{"formula": "CClF3 (chlorotrifluoromethane)", "sg": "Cmc21, no. 36", "case": "at 4 GPa", "xc": "DFT-LDA", "mean atomic volume [A^3/atom]": 12}
{"formula": "Zn3Hg3Se4Te2", "sg": "Cm, no. 8", "case": "-0.8% biaxial strain in the (100) plane", "xc": "r²SCAN", "mean atomic volume [A^3/atom]": 28}
{"formula": "GaAlSc3N5", "sg": "Imm2, no. 44", "xc": "HSE", "mean atomic volume [A^3/atom]": 10}
{"formula": "C2H3N (acetonitrile)", "sg": "P21/c, no. 14", "case": "at 3 GPa", "xc": "DFT-LDA", "mean atomic volume [A^3/atom]": 8, "lab value": "C2H3N (P21/c) at ambient pressure: volume 11.06 Å³/atom (201 K, diffraction)"}
{"formula": "TaOBr2I", "sg": "C2/m, no. 12", "xc": "MACE-MPA-0+D3(BJ) (machine-learned potential)", "mean atomic volume [A^3/atom]": 28}
{"formula": "Co8P8Te5Se3", "sg": "P1, no. 1", "case": "-3% biaxial strain in the (001) plane", "xc": "GGA-PBEsol", "mean atomic volume [A^3/atom]": 15}
{"formula": "MgGeS2", "sg": "P4/mmm", "xc": "HSE", "mean atomic volume [A^3/atom]": 19}
{"formula": "Ni2UGe2", "sg": "I4/mmm, no. 139", "case": "+2% biaxial strain in the (100) plane", "xc": "GGA-PBEsol", "mean atomic volume [A^3/atom]": 16, "lab value": "unstrained Ni2UGe2 (I4/mmm): volume 15.96 Å³/atom (diffraction)"}
{"formula": "C4H12F4O2Te2Sn2", "sg": "P-1, no. 2", "xc": "vdW-DF3-opt1", "mean atomic volume [A^3/atom]": 12}
{"formula": "AgFe2GaTe4", "sg": "Aem2", "xc": "PET-OMat-S (machine-learned potential)", "remark": "not the ground state", "mean atomic volume [A^3/atom]": 30}
{"formula": "Ca4HfPtO8", "sg": "P2/m", "case": "-3% biaxial strain in the (010) plane", "xc": "GGA-PBEsol", "mean atomic volume [A^3/atom]": 12}
{"formula": "InIr2Ca2", "sg": "Immm, no. 71", "xc": "PET-OMAD-S (machine-learned potential)", "mean atomic volume [A^3/atom]": 22}
{"formula": "MnMg5S6", "sg": "C2/m, no. 12", "xc": "r²SCAN", "mean atomic volume [A^3/atom]": 18}
{"formula": "ZrIr2Co", "sg": "P4/mmm", "case": "-2.4% biaxial strain in the (100) plane", "xc": "mBEEF", "mean atomic volume [A^3/atom]": 14}
{"formula": "NbTi2Sb", "sg": "Ama2, no. 40", "case": "-1.5% biaxial strain in the (001) plane", "xc": "r²SCAN", "mean atomic volume [A^3/atom]": 18}
{"formula": "Sn2BiNi4Sb", "sg": "I4/mmm, no. 139", "xc": "HISS", "mean atomic volume [A^3/atom]": 18}
{"formula": "Hg5Se4Te", "sg": "P3m1, no. 156", "case": "-1.5% uniaxial strain along [0001]", "xc": "BEEF-vdW", "mean atomic volume [A^3/atom]": 33}
{"formula": "C4H6I2N2Zn", "sg": "Cmcm, no. 63", "case": "at 2 GPa", "xc": "vdW-DF3-opt2", "mean atomic volume [A^3/atom]": 14, "lab value": "C4H6I2N2Zn (Cmcm) at ambient pressure: volume 17.37 Å³/atom (220 K, diffraction)"}
{"formula": "NbHf3CN2", "sg": "Imm2, no. 44", "case": "-1% uniaxial strain along [001]", "xc": "GGA-PBEsol", "mean atomic volume [A^3/atom]": 13}
{"formula": "h-Al2Ti", "case": "at 6 GPa", "xc": "r²SCAN", "mean atomic volume [A^3/atom]": 15, "lab value": "Al2Ti (Cmmm) at ambient pressure: volume 16.09 Å³/atom (diffraction)"}
{"formula": "L12 Pd3Ti", "case": "-3.6% uniaxial strain along [111]", "xc": "r²SCAN", "mean atomic volume [A^3/atom]": 15, "lab value": "unstrained Pd3Ti (Pm-3m): volume 13.94 Å³/atom (diffraction)"}
{"formula": "C8H20Cu2I2N4S4", "sg": "P-1, no. 2", "case": "-0.75% biaxial strain in the (010) plane", "xc": "rVV10", "mean atomic volume [A^3/atom]": 12, "lab value": "unstrained C8H20Cu2I2N4S4 (P-1): volume 12.75 Å³/atom (296 K, diffraction)"}
{"formula": "AgInS2 (silver indium sulfide)", "sg": "P3m1, no. 156", "xc": "PET-OMAD-S (machine-learned potential)", "mean atomic volume [A^3/atom]": 24, "lab value": "AgInS2 (R-3m): volume 19.76 Å³/atom (diffraction)"}
{"formula": "Lu6PdIn2", "sg": "P-62m", "xc": "GGA-PBEsol", "mean atomic volume [A^3/atom]": 25}